Simulation summary

formula, space group, theory, bulk modulus [GPa], measured
Cu2CrS4, I-42m, rVV10, 34, -
Cs2Fe2IBr5, Cm, GGA-PBEsol, 10, -
Sc2Cu4Al5Ga, Cmmm, PET-OMat-S (machine-learned potential), 98, -
ordered InTe0.25S0.75, Pm, r²SCAN, 23, -
MnFePt2Ni8, C2/m, r²SCAN, 210, -
Ga2Al5N7, Imm2, GGA-PBEsol, 197, -
GaAlSeS, P3m1, DFT-LDA, 33, -
AlB2AsPSb, Cm, r²SCAN, 102, -
Na4In4AsP3, P1, HSE, 34, -
ordered Tl2S0.5Te0.5, P-1, GGA-PBEsol, 22, -
Ta8V3Mo, I4mm, r²SCAN, 203, -
sodium yttrium chloride, R-3, PET-MAD-S 1.6+D3(BJ) (machine-learned potential), 24, -
In4AsP3S4, Cm, MACE-MPA-0 (machine-learned potential), 48, -
Ca2Au6Sb, P-3m1, SevenNet-l3i5 (machine-learned potential), 72, -
CdSe, P42/mnm, Stillinger-Weber (force field), 51, "CdSe (wurtzite, P63mc): bulk modulus 53 GPa"
Hf3Ir2CuAl3, P-62m, PET-OMat-S (machine-learned potential), 150, -
Co2HfSiGe, Cmcm, SevenNet-l3i5 (machine-learned potential), 179, -
Mg4Sc4CoNi, Cmmm, SevenNet-l3i5 (machine-learned potential), 56, -
Ga5AlN5As, P3, GGA-PBEsol, 157, -
TcPtO4, P21/c, SevenNet-0 (machine-learned potential), 213, -
TiHf5Zr3, P-62m, PET-OMAD-S (machine-learned potential), 103, -
Sn2GeSiO8, Imm2, MACE-MPA-0+D3(BJ) (machine-learned potential), 205, -
strontium gallate, Fd-3m, MACE-MPA-0 (machine-learned potential), 122, -
Cu2ZnAl2, Pmmn, SevenNet-l3i5 (machine-learned potential), 105, -
ordered Zn0.5Hg0.5Se, Cm, r²SCAN, 56, -
HfCrFeAl, F-43m, GGA-PBEsol, 166, -
Ca3Ag3AsP2, P-6, GGA-PBEsol, 75, -
LaCoPbGeSi, Imm2, r²SCAN, 86, -
Nb4WMo5, P4/mmm, SevenNet-0 (machine-learned potential), 227, -
GaAl2BN4, I-4, PET-MAD-S 1.6+D3(BJ) (machine-learned potential), 229, -
La3RhSe2, I4/mmm, GGA-PBEsol, 72, -
Ba3Sr3ZrO8, C2/m, GGA-PBEsol, 86, -